DFT results

[r²SCAN] Bi2S3 in R-3c, #167, +0.8% uniaxial deformation along [0001]: V/N = 27.9 Å³/atom [observed: unstrained Bi2S3 (Pnma): volume = 25.36 Å³/atom (diffraction)]
[SevenNet-0+D3(BJ) (machine-learned potential)] orthorhombic Sb2Se3, -2% isotropic strain within the (010) plane (remark: without LO-TO splitting): ω_max(Γ) = 194 cm-1 [observed: Sb2Se3 (Pnma): highest zone-centre phonon = 213 cm⁻¹ (at 300 K, by Raman spectroscopy, on a single crystal)]
[r²SCAN] MnNiAl in P4/nmm: density of states within about 0.2 eV of the Fermi energy = 0.804 states/eV per atom, Hill-averaged shear modulus GH = 107.4 GPa, VRH-averaged elastic modulus E = 274.3 GPa, C11 = 312.3 GPa, C12 = 135.8 GPa, C13 = 171.3 GPa
[r²SCAN] TaTiN2 in Cmc2_1, #36, same cell size and shape as TaWN2: λe-ph = 0.567, average distance an electron travels between collisions at 300 K = 2.700 nm
[GGA-PBEsol] BaPtSnGe2 in I4mm, #107: C33 = 128.5 GPa, C44 = 39.53 GPa, direction-averaged Drude plasma frequency = 4.858 eV, ωp (basal plane) = 5.220 eV, free-carrier plasma energy in the c direction = 4.037 eV, orientationally averaged ρλ figure of merit = 16.94 10⁻¹⁶ Ω m²
[PET-OMAD-S (machine-learned potential)] Sc4InN5 in Immm, #71: Hill-averaged shear modulus GH = 135.1 GPa, VRH-averaged elastic modulus E = 329.8 GPa, Poisson's ratio νH in the Hill approximation = 0.220, polycrystalline P-wave velocity = 8.431 km/s, transverse elastic wave velocity in the polycrystal = 5.050 km/s, Debye temperature from elastic constants = 738.5 K
[PET-MAD-S 1.6 (machine-learned potential)] Ti6TaAlC4 in P-6m2: C44 = 61.97 GPa, Poisson's ratio νH in the Hill approximation = 0.284, polycrystalline P-wave velocity = 6.910 km/s, transverse elastic wave velocity in the polycrystal = 3.798 km/s, Debye temperature from elastic constants = 537.5 K
[SCAN] AuAs in P-3m1, #164: density of states within about 0.2 eV of the Fermi energy = 0.369 states/eV per atom
[MACE-MPA-0+D3(BJ) (machine-learned potential)] SnHfO4 in Pmmm, #47: V/N = 12.5 Å³/atom
[GGA-PBEsol] ZrTiSi4 in Amm2, #38: λe-ph = 0.170, average distance an electron travels between collisions at 300 K = 14.81 nm
[MACE-MPA-0 (machine-learned potential)] Sn3Pb5O12 in P1, #1, +1% isotropic strain within the (001) plane: energy relative to the unstrained structure = 1.398 meV atom⁻¹, mean biaxial stress (tension positive) = 1.420 GPa
[vdW-DF3-opt2] Mg2TiGa in P4/mmm, #123: density of states within about 0.2 eV of the Fermi energy = 0.594 states/eV per atom, average Fermi velocity = 3.518 10⁵ m/s
[r²SCAN] Cr2Ir in Cmcm, #63 (remark: without LO-TO splitting): ω_max(Γ) = 273 cm-1
[OFR2] Ta3Nb2 in R-3m, #166: E_form = 0.00 eV per atom
[GFN1-xTB (tight binding)] Al5P2As3 in I-4m2, #119: compression modulus = 69 GPa
[HSE] white tin (Sn), -3.6% uniaxial deformation along [100]: V/N = 27.1 Å³/atom [observed: unstrained Sn (I41/amd): volume = 27.06 Å³/atom (298 K, diffraction)]
[SevenNet-0 (machine-learned potential)] Sr4SnGeO8 in C2/m, #12: compression modulus = 107 GPa
[rVV10] NbIO4F2 in P1, #1: compression modulus = 28 GPa
[GGA-PBEsol] BaAl2S4 in I422: lowest ω_opt(Γ) (< 0 if imaginary) = 45.62 cm-1, ⟨ε∞⟩ = 4.657, orientation-averaged phonon thermal conductivity at 300 K = 4.204 W/m·K, in-plane (⊥ c) lattice thermal conductivity at 300 K = 2.027 W/m·K, lattice thermal conductivity κL along c at 300 K = 8.557 W/m·K, lattice thermal conductivity (κxx + κyy + κzz)/3 at 300 K with one isotope per element = 4.231 W/m·K
[r²SCAN] MoCoRh5In in Pmmm, #47: theoretical density = 11.37 g/cm3, average distance from each atom to its closest neighbor = 2.674 Å, lattice parameter a = 3.735 Å, b-axis length = 5.500 Å, cell length c = 5.575 Å, average In-site bond length (12 nearest neighbors) = 2.762 Å
[r²SCAN-L] tetragonal CdP2: V/N = 23.5 Å³/atom [observed: volume = 23.04 Å³/atom (diffraction)]
[r²SCAN] Li2SrSe2 in P-3m1, #164: lattice parameter a = 4.329 Å, cell length c = 7.148 Å, theoretical density = 3.713 g/cm3, average distance from each atom to its closest neighbor = 2.677 Å
[vdW-DF3-opt1] Sr4AsSbBr2 in P2/m: E_form = -1.69 eV per atom
[GGA-PBEsol] Ta3Mo in Cmcm, #63: resistivity ρ at 300 K = 14.3 uOhm cm